Calculated properties

r2SCAN run on La2GaSn (Amm2) finished: DOS within ~0.2 eV of E_F = 0.940 states/eV per atom, mean Fermi velocity ⟨v_F⟩ = 2.480 10⁵ m/s, direction-averaged Drude plasma frequency = 2.708 eV, direction-averaged ρλ = 20.74 10⁻¹⁶ Ω m²
TASK run on LiRhS2 (P-3m1) finished: electron effective mass m* = 0.63 m₀
HSE06 run on La2TeSeH2 (P-6m2), same cell size and shape as Lu2TeSeH2 finished: computed direct gap E_g,dir = 2.294 eV
vdW-DF run on Rb3VO4 (P-43m) finished: B_0 = 34 GPa
PBEsol run on GaAlAs2 (P21/m) finished: computed band gap E_g = 0.23 eV
PBEsol run on InGa3S4Te2 (Cm) finished: Debye characteristic temperature from elastic data = 213.1 K, ΔH_mix relative to Ga2S2Te (I41md) and In2S2Te (I41md) = 0.039 meV atom⁻¹
r2SCANh+SOC run on BaSnS3 (R-3c) finished: computed band gap E_g = 0.83 eV
r2SCAN run on LaNi2Ga2 (I4/mmm) finished: formation enthalpy = -0.55 eV atom⁻¹
HSE06 run on Nb3Zn2In (P4/mmm), on the lattice of Hf3Zn2In finished: DOS within ~0.2 eV of E_F = 0.422 states/eV per atom
PBEsol run on CsTlSnCl5Br (Imm2) finished: computed direct gap E_g,dir = 2.072 eV
SevenNet-l3i5 (machine-learned potential) run on LaRhIn2 (Cmcm) finished: formation enthalpy = -0.67 eV atom⁻¹
PBEsol run on Hf2NbSi (P4/mmm), same cell size and shape as Hf2NbGa finished: basal-plane resistivity due to electron-phonon scattering at 300 K = 28.85 micro-ohm cm, phonon-limited resistivity along the c axis at 300 K = 60.79 micro-ohm cm, electron-phonon interaction constant lambda = 0.701, electron mean free path λ (300 K) = 3.900 nm
HSE12 run on rhombohedral perovskite KNbO3 (remark: without LO-TO splitting) finished: highest optical phonon frequency at Γ = 620 cm-1; vs experiment: highest zone-centre phonon = 600 cm⁻¹ (A1(TO) frequency)
PBEsol run on Mn2OsAl3 (P4/mmm) finished: B_0 = 168 GPa
HSE06 run on Ca3CdO4 (Pmmm) finished: atomic volume = 13.6 Å³/atom
r2SCAN run on Lu2Ni2Al (Immm) finished: cell length a = 4.104 Å, unit-cell parameter b = 5.274 Å, unit-cell edge length c = 8.077 Å, ρ = 9.390 g/cm^3, average nearest-neighbour interatomic distance = 2.595 Å
vdW-DF3-opt1 run on rock-salt AlN, (001) in-plane biaxial strain of -0.5% finished: energy relative to the unstrained structure = 0.678 meV atom⁻¹, mean in-plane stress (negative in compression) = -2.543 GPa
PBEsol run on alpha-Zn2V2O7, uniaxially strained by -1.5% along [001], zero transverse strain finished: lowest zone-centre optic mode frequency (negative when imaginary) = 68.08 cm-1, mean high-frequency relative permittivity = 4.520, long-wavelength refractive index n_∞ averaged over polarisation directions = 2.126
r2SCAN+D4 run on GaBP2 (R3m), +3% uniaxial strain along [1-100] finished: energy relative to the unstrained structure = 8.170 meV atom⁻¹, axial stress under uniaxial loading (tensile positive) = 5.520 GPa
r2SCAN+SOC run on VNbN2 (Pmm2), same cell size and shape as TaNbN2 finished: DOS within ~0.2 eV of E_F = 0.107 states/eV per atom
PBEsol+SOC run on Ru3Al (Fm-3m) finished: net spin moment = 0.33 Bohr magnetons per atom
r2SCAN+D3(BJ) run on MgCdZnSe2S (P1) (remark: doubtful: it includes the strain energy of another functional's geometry) finished: formation enthalpy = -1.06 eV atom⁻¹
HISS run on MgVO3 (Cmcm), (100) in-plane biaxial strain of +1.6% finished: largest atomic spin magnetic moment = 0.788 μB, energy relative to the unstrained structure = 6.340 meV atom⁻¹, mean in-plane stress (negative in compression) = 4.535 GPa
HISS run on LaFe2Si2 (I4/mmm) finished: computed band gap E_g = 0.00 eV
r2SCAN run on MgInGa4S8 (F-43m) finished: cell length a = 10.40 Å, ρ = 3.986 g/cm^3, average nearest-neighbour interatomic distance = 2.455 Å, distance from gallium to the closest atom in its first coordination shell = 2.461 Å, largest Ga–ligand distance in the first coordination shell = 2.518 Å
optPBE-vdW run on SrPbCu2O2S2 (P3m1) finished: formation enthalpy = -1.15 eV atom⁻¹
HISS+SOC run on SrCa2As2P (Amm2) finished: ΔH_mix relative to Ca3As2P (P-62m) and Sr3As2P (P-62m) = 9.519 meV atom⁻¹
PBEsol run on SrIrZn (Imma) finished: lowest zone-centre optic mode frequency (negative when imaginary) = 40.05 cm-1
MACE-MPA-0 (machine-learned potential) run on Ba3Mg4O7 (Immm) (remark: doubtful: it relaxed to a cell whose proportions differ from the given one's by over 8%; without LO-TO splitting) finished: highest optical phonon frequency at Γ = 616 cm-1
PBEsol run on BaEu4Li (P4/mmm) finished: S-wave velocity of the polycrystalline material = 1.347 km/s, Debye characteristic temperature from elastic data = 131.7 K
PBEsol run on TiNiCuAl (P-6m2), on the lattice of ZrNiCuAl finished: basal-plane resistivity due to electron-phonon scattering at 300 K = 57.66 micro-ohm cm, phonon-limited resistivity along the c axis at 300 K = 213.2 micro-ohm cm, electron-phonon interaction constant lambda = 0.584, electron mean free path λ (300 K) = 2.975 nm
WC run on NiInCu2 (I-4m2), same cell size and shape as NiAgCu2 finished: net spin moment = 0.00 Bohr magnetons per atom